DFT results

compound & symmetry & system & method & remark & result & experimental value \\
\hline
C1 In2 S1(11$\bar{2}$0) surface & R3m, No. 160 & slab thickness = 7.7 Å & PBE0 & - & computed VBM–CBM gap 1.80 eV & - \\
BiSbSe3 & R3m & sheet, 1 layer & LDA & - & cleavage energy 0.29 J m-2 & - \\
Mo1 Nb1 S3 & P2$_{1}$/m, No. 11 & - & PBE & - & enthalpy of formation -0.94 eV atom⁻¹ & - \\
Al2 Ga1 N3(010) surface & Imm2, No. 44 & slab thickness = 14.1 Å & BLYP & - & VBM depth below vacuum 5.38 eV & - \\
gallium phosphide & P3m1, No. 156 & zinc on the gallium site (ZnGa), 1-in-18 replacement & r2SCAN & doubtful: it includes the strain energy of another functional's geometry & substitution energy E$_{sub}$ 0.89 eV & - \\
rock-salt tin telluride & - & - & PBE & - & volume per atom 32.9 Å3/atom & volume = 31.45 Å³/atom (diffraction) \\
ordered Mo$_{0.5}$W$_{0.5}$Se$_{2}$ & - & free-standing 2D crystal & HSE06@PBE & - & computed VBM–CBM gap 2.04 eV & - \\
C2 Cu2 Mg1 Zr1 & P4/mmm, No. 123 & - & PBE & - & a 4.634 Å; c 3.778 Å & - \\
alpha-GeSe & Pnma & sheet, 4 layers & r2SCAN & - & VBM depth below vacuum 4.74 eV & GeSe (orthorhombic layered, Pnma): ionisation energy = 5.48 eV (XPS) \\
Ca1 Fe2 O12 Si4 & C2, No. 5 & nitrogen on the oxygen site (NO) (site 5 of 6), 1-in-24 replacement & HSE06 & not the ground state & computed width of the largest electronic gap close to E$_{F}$ 2.181 eV; computed E$_{LUMO}$ − E$_{HOMO}$ 2.181 eV; net magnetic moment of the simulation cell (spin only) 19 μ_B; max. atomic spin moment m$_{s}$ 4.081 μ_B & - \\
AgBiS2 & R-3m & (11-20) surface, 8.3 Å film & PBEsol & - & E$_{vac}$ − E$_{CBM}$ 3.52 eV & - \\
Mo$_{6}$SnS$_{8}$ Chevrel phase & - & neutral tin-on-molybdenum antisite (SnMo), calculated in a cell of 30 atoms & PBE & - & average outward displacement of the defect's nearest neighbors 0.108 Å; largest displacement of a host atom 0.406 Å & - \\
orthorhombic nickel germanide(001) surface & - & slab thickness = 11.7 Å & PBE & - & workfunction 4.40 eV & - \\
Bi1 Ga1 O3 & R3c, No. 161 & - & HSE06@PBE & - & computed minimum vertical band gap 4.604 eV & - \\
MgZnO2 & Pmc21 & (010) surface, 22.4 Å film & HSE06@PBE & - & computed minimum vertical band gap 3.449 eV & MgZnO2 (alloy, P63mc): band gap = 4.5 eV (film) \\
nickel monoaluminide & - & thin film exposing the (110) face, about 14 Å thick, with platinum in place of the outermost aluminum & PBEsol & - & computed VBM–CBM gap 0.00 eV & - \\
CoFe & C2/m & - & r2SCAN & - & DOS within ~0.4 eV of E$_{F}$ 0.503 states/eV per atom; electron spin polarization in an energy window around E$_{F}$ -45.55 %; max. atomic spin moment m$_{s}$ 2.964 μ_B & CoFe (Pm-3m): ordered moment = 2.9 μB (for Fe) \\
ordered In$_{0.5}$Ga$_{0.5}$S & R3m, No. 160 & free-standing 2D crystal, 1-layer slab & rev-vdW-DF2 & - & computed minimum vertical band gap 1.916 eV & - \\
Al2 La1 O6 Y1 & R32, No. 155 & titanium on the yttrium site (TiY), 1-in-4 replacement & LDA & - & net magnetic moment of the simulation cell (spin only) 1 μ_B; max. atomic spin moment m$_{s}$ 1.039 μ_B & - \\
Bi1 Sb5 Se2 Te7 & Cm, No. 8 & free-standing 2D crystal, 1-layer slab & rev-vdW-DF2 & - & hole effective mass m$_{h}$* harmonically averaged over directions 0.353 m₀ & - \\
Pt1 Se1 Te1 & P3m1, No. 156 & - & PBEsol & - & a 3.914 Å; c 4.933 Å & - \\
titanium dioxide & P3$_{2}$21, No. 154 & - & rigid-ion Morse (force field) & - & volume per atom 19.2 Å3/atom & TiO2 (P42/mnm): volume = 10.41 Å³/atom (diffraction) \\
Ga5 In1 Se1 Te5 & Cm, No. 8 & - & LDA & - & electron effective mass m* 0.15 m₀ & - \\
chalcopyrite MgSnP$_{2}$(110) surface & - & slab thickness = 4.2 Å & PBEsol & - & computed VBM–CBM gap 1.48 eV & - \\
ordered AlAs$_{0.25}$P$_{0.75}$ & Pm, No. 6 & - & LDA & - & enthalpy of formation -0.31 eV atom⁻¹ & - \\
InGaSb2 & - & (11-20) film, about 9 Å thick, with P for the outermost Sb & PBE & - & E$_{vac}$ − E$_{CBM}$ 3.87 eV & - \\
Al1 As1 B2 P2 & P3m1, No. 156 & - & PBE & - & electron effective mass m* 0.38 m₀ & - \\
In1 O4 Sc1 Zn1(11$\bar{2}$0) surface & R3m, No. 160 & slab thickness = 8.5 Å & PBEsol & - & E$_{vac}$ − E$_{CBM}$ 3.50 eV & - \\
α-lead fluoride(010) surface & Pnma, No. 62 & slab thickness = 5.8 Å & LAK & - & VBM depth below vacuum 6.31 eV & - \\
Ca2 Cu1(010) surface & Pnma, No. 62 & slab thickness = 6.2 Å & PET-OMat-S (machine-learned potential) & - & γ$_{surf}$ 0.60 J m-2 & - \\
ordered In$_{0.5}$Ga$_{0.5}$As(11$\bar{2}$0) surface & P3m1, No. 156 & slab thickness = 8.3 Å & r2SCAN0 & - & computed minimum vertical band gap 2.739 eV & In0.5Ga0.5As (alloy, F-43m): band gap = 0.72 eV (polycrystal, 300 K, direct, n = 5e16 to 2.5e18 cm-3, photoconductivity) \\
Al1 O4 Sc1 Zn1 & R3m, No. 160 & - & SevenNet-0 (machine-learned potential) & - & lowest Γ-point phonon frequency excluding acoustic modes (imaginary reported as negative) 107.6 cm-1 & - \\